DFT results

Within DFT-HSE06, a Se_N center (site 1 of 7) in Al8N7P [No. 8] (site fraction 1/14) is found to have a calculated largest energy gap near the Fermi level of 0.424 eV and a calculated E_gap (HOMO-LUMO) of 0.000 eV.
Experiment gives undoped ZrSiO4 (I41/amd) a band gap of 7.1 eV (estimate from synchrotron-excited luminescence spectra). Within MS0, a Ga_Si center in scheelite-type zirconium(IV) silicate (site fraction 1/10) is found to have a calculated largest energy gap near the Fermi level of 4.703 eV and a calculated E_gap (HOMO-LUMO) of 0.000 eV.